{"compound": "YFO", "space_group": "Pm-3m", "method": "PET-OMat-S (machine-learned potential)", "shear modulus (Hill average) [GPa]": 82.83, "Young's modulus (Hill average) [GPa]": 192.3, "elastic constant C11 [GPa]": 226.9, "elastic constant C12 [GPa]": 28.26, "elastic constant C44 [GPa]": 73.35, "Poisson's ratio (Hill average)": 0.161}
{"compound": "ScAlN2", "space_group": "R-3m", "method": "AM05", "shear modulus (Hill average) [GPa]": 166.2, "Young's modulus (Hill average) [GPa]": 400.9, "elastic constant C11 [GPa]": 471.0, "elastic constant C12 [GPa]": 116.7, "elastic constant C13 [GPa]": 91.82}
{"compound": "ZrVMnOs", "space_group": "F-43m", "method": "PET-OMat-S (machine-learned potential)", "shear modulus (Hill average) [GPa]": 78.07, "Young's modulus (Hill average) [GPa]": 208.1, "elastic constant C11 [GPa]": 365.6, "elastic constant C12 [GPa]": 127.9, "elastic constant C44 [GPa]": 58.37, "highest zone-centre vibration of the computed cell [cm⁻¹]": 317.5}
{"compound": "Cd2SSe", "space_group": "P3m1", "system": "with the lattice vectors of Hg2SSe", "method": "PBEsol", "shear modulus (Hill average) [GPa]": 16.74, "Young's modulus (Hill average) [GPa]": 45.10, "elastic constant C11 [GPa]": 72.85, "elastic constant C12 [GPa]": 40.12, "elastic constant C13 [GPa]": 33.62}
{"compound": "diamond cubic elemental silicon", "space_group": "Fd-3m", "method": "rVV10", "shear modulus (Hill average) [GPa]": 62.67, "Young's modulus (Hill average) [GPa]": 151.6, "elastic constant C11 [GPa]": 150.9, "elastic constant C12 [GPa]": 55.03, "elastic constant C44 [GPa]": 75.00, "measured": "shear modulus = 65 GPa (single crystal, approximate), Young's modulus = 160 GPa (300 K, nominal value), C11 = 167.4 GPa (single crystal, 298 K), C12 = 63.9 GPa (cubic, single crystal, 298 K), C44 = 80 GPa (single crystal, 300 K)"}
{"compound": "FeCo2PtNi4", "space_group": "P-4m2", "method": "EAM (force field)", "shear modulus (Hill average) [GPa]": 64.15, "Young's modulus (Hill average) [GPa]": 172.2, "elastic constant C11 [GPa]": 229.8, "elastic constant C12 [GPa]": 154.8, "elastic constant C13 [GPa]": 163.7, "elastic constant C33 [GPa]": 209.4}
{"compound": "CdHgSe2", "space_group": "P3m1", "method": "PBEsol", "remark": "doubtful", "shear modulus (Hill average) [GPa]": 13.48, "Young's modulus (Hill average) [GPa]": 37.20, "elastic constant C11 [GPa]": 70.57, "elastic constant C12 [GPa]": 46.42, "elastic constant C13 [GPa]": 37.02, "elastic constant C33 [GPa]": 81.57}
{"compound": "In2GaAl3N6", "space_group": "P3m1", "method": "PET-OMat-S (machine-learned potential)", "shear modulus (Hill average) [GPa]": 87.15, "Young's modulus (Hill average) [GPa]": 220.6, "elastic constant C11 [GPa]": 276.2, "elastic constant C12 [GPa]": 97.42, "elastic constant C13 [GPa]": 85.78, "elastic constant C33 [GPa]": 323.6}
{"compound": "TaW", "space_group": "Cmmm", "method": "PET-MAD-S 1.6 (machine-learned potential)", "shear modulus (Hill average) [GPa]": 70.39, "Young's modulus (Hill average) [GPa]": 188.0, "energy relative to the Imma structure [meV/atom]": 24.19, "Poisson's ratio (Hill average)": 0.336, "longitudinal speed of sound in a polycrystal [km/s]": 3.980, "transverse speed of sound in a polycrystal [km/s]": 1.980}
{"compound": "Cd2Zn2S3Se", "space_group": "P3m1", "method": "PET-OMAD-S (machine-learned potential)", "shear modulus (Hill average) [GPa]": 21.31, "Young's modulus (Hill average) [GPa]": 57.43, "elastic constant C11 [GPa]": 88.57, "elastic constant C12 [GPa]": 48.31, "elastic constant C13 [GPa]": 42.95, "elastic constant C33 [GPa]": 124.6}
{"compound": "carborundum", "space_group": "R-3m", "method": "PET-OMat-S (machine-learned potential)", "shear modulus (Hill average) [GPa]": 191.9, "Young's modulus (Hill average) [GPa]": 420.4, "elastic constant C11 [GPa]": 495.1, "elastic constant C12 [GPa]": 98.72, "elastic constant C13 [GPa]": -80.68, "elastic constant C33 [GPa]": 694.7, "measured": "SiC (phase not stated): Young's modulus = 430 GPa; SiC (α, P63mc): shear modulus = 191 GPa (polycrystal, dynamic resonance)"}
{"compound": "NiW", "space_group": "P4/mmm", "method": "PET-OMat-S (machine-learned potential)", "shear modulus (Hill average) [GPa]": 89.55, "Young's modulus (Hill average) [GPa]": 239.1, "elastic constant C11 [GPa]": 414.1, "elastic constant C12 [GPa]": 144.6, "elastic constant C13 [GPa]": 185.6, "elastic constant C33 [GPa]": 323.1}
{"compound": "InAu3O2", "space_group": "Pmma", "method": "SevenNet-0 (machine-learned potential)", "shear modulus (Hill average) [GPa]": 15.66, "Young's modulus (Hill average) [GPa]": 44.29, "Poisson's ratio (Hill average)": 0.414, "longitudinal speed of sound in a polycrystal [km/s]": 3.082, "transverse speed of sound in a polycrystal [km/s]": 1.178, "elastic Debye temperature [K]": 151.5}
{"compound": "Pd2Fe3", "space_group": "R-3m", "method": "MACE-MPA-0 (machine-learned potential)", "shear modulus (Hill average) [GPa]": 49.43, "Young's modulus (Hill average) [GPa]": 133.5, "elastic constant C11 [GPa]": 243.1, "elastic constant C12 [GPa]": 110.4, "elastic constant C13 [GPa]": 89.76, "elastic constant C33 [GPa]": 270.9}
{"compound": "cubic barium metatitanate", "method": "PET-MAD-S 1.6 (machine-learned potential)", "shear modulus (Hill average) [GPa]": 114.5, "Young's modulus (Hill average) [GPa]": 280.3, "elastic constant C11 [GPa]": 302.1, "elastic constant C12 [GPa]": 103.0, "elastic constant C44 [GPa]": 125.7, "Poisson's ratio (Hill average)": 0.224, "measured": "Young's modulus = 120 GPa (cubic, ceramic, above Tc), C11 = 214 GPa (cubic), C12 = 140 GPa (cubic), C44 = 119 GPa (cubic); BaTiO3 (tetragonal, P4mm): shear modulus = 67 GPa (polycrystal, 293 K, isotropic average from single-crystal data), Poisson's ratio = 0.332 (polycrystal, 293 K, isotropic average from single-crystal data)"}
{"compound": "Ga3AlSb3As", "space_group": "R3m", "method": "MACE-MPA-0 (machine-learned potential)", "shear modulus (Hill average) [GPa]": 25.81, "Young's modulus (Hill average) [GPa]": 66.21, "elastic constant C11 [GPa]": 90.97, "elastic constant C12 [GPa]": 33.30, "elastic constant C13 [GPa]": 27.04, "elastic constant C33 [GPa]": 100.4}
{"compound": "Ru4Ge3Pb", "space_group": "R3", "method": "PET-MAD-S 1.6+D3(BJ) (machine-learned potential)", "shear modulus (Hill average) [GPa]": 66.55, "Young's modulus (Hill average) [GPa]": 173.6, "elastic constant C11 [GPa]": 247.1, "elastic constant C12 [GPa]": 110.2, "elastic constant C13 [GPa]": 92.22, "elastic constant C33 [GPa]": 249.3}
{"compound": "rock-salt lanthanum monophosphide", "space_group": "Fm-3m", "method": "MACE-MPA-0 (machine-learned potential)", "shear modulus (Hill average) [GPa]": 47.24, "Young's modulus (Hill average) [GPa]": 115.3, "elastic constant C11 [GPa]": 149.8, "elastic constant C12 [GPa]": 27.92, "elastic constant C44 [GPa]": 39.81, "Poisson's ratio (Hill average)": 0.220}
{"compound": "wurtzite gallium mononitride", "method": "PBEsol", "shear modulus (Hill average) [GPa]": 108.2, "Young's modulus (Hill average) [GPa]": 272.6, "elastic constant C11 [GPa]": 346.4, "elastic constant C12 [GPa]": 127.7, "elastic constant C13 [GPa]": 92.01, "measured": "shear modulus = 118 GPa, Young's modulus = 294 GPa, C11 = 390 GPa (single crystal, 300 K), C12 = 145 GPa (wurtzite, single crystal, bulk), C13 = 106 GPa (wurtzite)"}
{"compound": "Al4SbP3", "space_group": "P-43m", "method": "r2SCAN", "shear modulus (Hill average) [GPa]": 45.47, "Young's modulus (Hill average) [GPa]": 114.5, "elastic constant C11 [GPa]": 121.2, "elastic constant C12 [GPa]": 58.25, "elastic constant C44 [GPa]": 58.21}
{"compound": "Cd4HgTe5", "space_group": "Imm2", "method": "Stillinger-Weber (force field)", "shear modulus (Hill average) [GPa]": 18.73, "Young's modulus (Hill average) [GPa]": 49.00, "Poisson's ratio (Hill average)": 0.308, "longitudinal speed of sound in a polycrystal [km/s]": 3.272, "transverse speed of sound in a polycrystal [km/s]": 1.723, "elastic Debye temperature [K]": 177.2}
{"compound": "Na2NiAs2", "space_group": "Cmcm", "method": "PET-OMat-S (machine-learned potential)", "shear modulus (Hill average) [GPa]": 16.00, "Young's modulus (Hill average) [GPa]": 40.98, "Poisson's ratio (Hill average)": 0.280, "longitudinal speed of sound in a polycrystal [km/s]": 3.630, "transverse speed of sound in a polycrystal [km/s]": 2.006, "elastic Debye temperature [K]": 240.2}
{"compound": "In4Ga2N3As3", "space_group": "Cm", "method": "PET-OMAD-S (machine-learned potential)", "shear modulus (Hill average) [GPa]": 34.22, "Young's modulus (Hill average) [GPa]": 90.58}
{"compound": "HgZnS2", "space_group": "P6_3mc", "method": "Stillinger-Weber (force field)", "shear modulus (Hill average) [GPa]": 28.12, "Young's modulus (Hill average) [GPa]": 76.14, "elastic constant C11 [GPa]": 130.4, "elastic constant C12 [GPa]": 67.34, "elastic constant C13 [GPa]": 63.95, "elastic constant C33 [GPa]": 130.2}